DFT results

PET-OMAD-S (machine-learned potential) run on YScAg2 [P4/mmm] finished: volume = 21.2 Å³ per atom
optB88-vdW run on ordered Sn0.375Ge0.375Si0.25 [P3m1, no. 156] finished: density of states within about 0.2 eV of the Fermi level = 0.085 states/eV per atom
DFT-PBEsol run on CuIr2Ta [P4/mmm, no. 123], at the lattice parameters of TaCo2Cu finished: resistivity from phonons at 300 K (in the basal plane) = 5.476 μΩ cm, resistivity from phonons at 300 K (along c) = 7.482 μΩ cm, electron-phonon coupling constant λ = 0.114, electrons' mean free path at 300 K = 44.12 nm
DFT-PBEsol run on theta-Al2O3 [C2/m] finished: volume = 9.4 Å³ per atom [lab value: volume 9.37 Å³/atom (diffraction)]
MACE-MPA-0 (machine-learned potential) run on ordered Cd0.4Hg0.6Se [R3m, no. 160] finished: volume = 30.8 Å³ per atom
DFT (LDA) run on Zn3PI3 [Pm, no. 6], -3.6% [100] uniaxial strain finished: energy relative to the unstrained cell = 8.191 meV/atom, uniaxial stress, positive in tension = -2.626 GPa
DFT-HSE06 run on BiNaSe2 [R-3m, no. 166] finished: lowest optical phonon at the zone centre (negative if imaginary) = 62.29 cm⁻¹
DFT-HSE06 run on Ruddlesden-Popper Ba2SnO4 [I4/mmm], +1.6% biaxial strain in the (001) plane finished: computed band gap = 4.23 eV
DFT-r2SCAN run on Ti3SrBa2O9 [P3m1, no. 156] finished: computed band gap = 2.60 eV
HSE06+D3(BJ) run on ordered AsSbS1.5Se1.5 [R3m, no. 160] finished: computed band gap = 0.70 eV
r²SCAN+D3(BJ)-ATM run on ordered Ba0.5Sr0.5Si4O9 [P312, no. 149] (remark: doubtful: it includes the strain energy of another functional's geometry) finished: energy of formation = -3.12 eV per atom
DFT-r2SCAN run on Zn6SnO8 [Fm-3m] (remark: without LO-TO splitting) finished: top optical phonon = 609 cm⁻¹